Calculated properties

## CuLaSrTe<sub>2</sub>Se (#63)
r²SCAN+rVV10 results
density of states effective mass for electrons: 0.67 m_e
CB effective density of states at 300 K: 1.4e+19 per cm³
gap to the next-higher conduction band: 0.33 eV
valence-band hole effective mass: 0.92 m_e
effective hole mass for density of states calculations: 1.0 m_e
effective valence band density of states (300 K): 2.5e+19 per cm³

## palladium gold selenide (Pd<sub>5</sub>AuSe<sub>8</sub>) (#216)
r²SCAN results
interband ε<sub>2</sub> at 3 eV: 9.9
interband ε<sub>2</sub> at 5 eV: 4.4

## Sr<sub>2</sub>MgRh<sub>4</sub>Sn<sub>3</sub> intermetallic (#115)
r²SCAN results
n(Rh 4d) per atom summed over filled states: 8.7
normalized first moment of the occupied Rh 4d projected density of states about E<sub>F</sub>: -2.24 eV
n(Sn 5s) per atom summed over filled states: 1.5
normalized first moment of the occupied Sn 5s projected density of states about E<sub>F</sub>: -7.90 eV
n(Sn 5p) per atom summed over filled states: 2.9
normalized first moment of the occupied Sn 5p projected density of states about E<sub>F</sub>: -3.03 eV

## Ca<sub>3</sub>Mg intermetallic (#123)
r²SCAN results
unscreened Drude plasma energy: 4.57 eV
smallest principal Drude plasma energy ħω_p: 4.45 eV
lowest plasmon frequency: 8.94 eV
−Re(ε)/Im(ε) at a wavelength of 633 nm: 1.7
total solar absorptance of an opaque surface: 26 %
T<sub>lum</sub> (film thickness 10 nm): 62 %

## yttrium chromium protactinium oxide (YCrPaO<sub>6</sub>) (#149)
r²SCAN results
n(Pa 5f) per atom summed over filled states: 1.4
centroid of the occupied Pa 5f PDOS (E<sub>VBM</sub> = 0): -2.44 eV
n(O 2p) per atom summed over filled states: 4.7
centroid of the occupied O 2p PDOS (E<sub>VBM</sub> = 0): -2.71 eV

## Au<sub>6</sub>Ga<sub>2</sub>Al intermetallic (#189)
r²SCAN results
d<sub>NN</sub>(Au–Ga): 2.55 Å
d<sub>NN</sub>(Au–Al): 2.64 Å

## BaInSn4 (Immm)
r²SCAN results
interband ε<sub>2</sub> at 3 eV: 11
interband ε<sub>2</sub> at 5 eV: 5.0

## Mg2Pt3Si (R-3m)
r²SCAN results
d<sub>NN</sub>(Pt–Si): 2.45 Å
d<sub>NN</sub>(Mg–Pt): 2.81 Å

## Ba2Ag2Au4Al (I4/mmm)
r²SCAN results
electric field gradient (EFG) V<sub>zz</sub> at barium nuclei: 0.38 ×10²¹ V/m²
EFG asymmetry parameter η at the Ba site: 0.00
magnitude of e²qQ/h at the Ba site: 2.15 MHz
highest zero-field quadrupole resonance frequency of the Ba nuclei: 1.08 MHz
electric field gradient (EFG) V<sub>zz</sub> at silver nuclei: -5.11 ×10²¹ V/m²
EFG asymmetry parameter η at the Ag site: 0.00

## C14H8ClCuN4 (P2/c)
r²SCAN+rVV10 results
density of states effective mass for electrons: 5.1 m_e
CB effective density of states at 300 K: 2.9e+20 per cm³
gap to the next-higher conduction band: 0.00 eV
valence-band hole effective mass: 9.5 m_e
effective hole mass for density of states calculations: 8.4 m_e
effective valence band density of states (300 K): 6.1e+20 per cm³

## Ag<sub>2</sub>NaHCl<sub>4</sub> (#42)
r²SCAN+SOC results
spin-orbit-induced spin splitting in the valence band: 0.00 meV
magnitude of the conduction-band spin splitting: 0.00 meV

## Li8CrS6 (P63cm)
r²SCAN results
net spin moment: 0.13 μB/atom

## Rb2KCrF6 (Fm-3m)
r²SCAN+U results
density of states effective mass for electrons: 5.9 m_e
CB effective density of states at 300 K: 3.6e+20 per cm³
ΔE to next CB (same spin): 0.03 eV
spin splitting between the conduction band edges: 0.77 eV
valence-band hole effective mass: 34 m_e
effective hole mass for density of states calculations: 30 m_e

## cesium molybdenum fluoride (Cs<sub>3</sub>MoF<sub>8</sub>) (#121)
r²SCAN+SOC results
total spin magnetisation (μ₀M_spin): 0.05 T

## MnPb<sub>2</sub>O<sub>2</sub>Cl<sub>2</sub> (#12)
HSE results
calculated band gap: 2.85 eV

## cesium beryllium telluride (Cs<sub>2</sub>BeTe<sub>2</sub>) (#72)
r²SCAN+rVV10 shifted to the HSE06 gap results
n (E ∥ a, λ = 589 nm): 2.22
b-axis refractive index at 589 nm: 2.24
index of refraction for c-polarized light (589 nm): 2.34

## SrCa<sub>4</sub>Rh<sub>2</sub> intermetallic (#46)
r²SCAN results
DOS(E<sub>F</sub>): 0.55 per eV per atom

## PtSbSe (#156)
r²SCAN results
product of resistivity and electron mean free path along the least favourable axis: 17.8 ×10⁻¹⁶ Ω m²

## Ca3In2P4 (C2/c)
r²SCAN results
m<sub>e</sub>* at 2° from c: 0.50 m_e
b-axis electron effective mass: 0.92 m_e
m<sub>n</sub>* at 2° to the bc-plane normal: 2.2 m_e

## MgHfPt2Al2 (P-3m1)
r²SCAN results
plasma frequency ω<sub>p</sub>: 5.37 eV
rms Fermi velocity ⟨v_F²⟩^(1/2): 6.68 ×10⁵ m/s
electrical resistivity times electron MFP: 12.0 ×10⁻¹⁶ Ω m²
ħω_p,min: 5.20 eV
maximum Drude plasma frequency: 5.69 eV
ρ<sub>0λ</sub> along the best axis: 10.3 ×10⁻¹⁶ Ω m²

## NiBa<sub>2</sub>TeO<sub>6</sub> (#166)
r²SCAN+U results
net spin moment: 0.00 μB/atom

## rhodium copper boride (Rh<sub>5</sub>Cu<sub>5</sub>B<sub>2</sub>) (#216)
r²SCAN results
electric field gradient (EFG) V<sub>zz</sub> at boron nuclei: -0.69 ×10²¹ V/m²
EFG asymmetry parameter η at the B site: 0.00
magnitude of e²qQ/h at the B site: 0.676 MHz
highest zero-field quadrupole resonance frequency of the B nuclei: 0.338 MHz

## potassium scandium plutonium telluride (K<sub>4</sub>ScPu<sub>3</sub>Te<sub>8</sub>) (#166)
r²SCAN+rVV10 shifted to the HSE06 gap results
refractive index n (λ → ∞): 2.52
electronic part of the relative permittivity (ε<sub>el</sub>): 6.35
589 nm refractive index: 2.89
Δn(λ → ∞): 0.295
birefringence at 589 nm: 0.599
photon energy hν at the 1 per micron onset of direct absorption: 1.75 eV

## Cu<sub>2</sub>BaSiSe<sub>4</sub> (#23)
r²SCAN+rVV10 results
calculated band gap: 0.79 eV
experiment: Cu2BaSiSe4 (P3221): band gap = 2.62 eV (powder)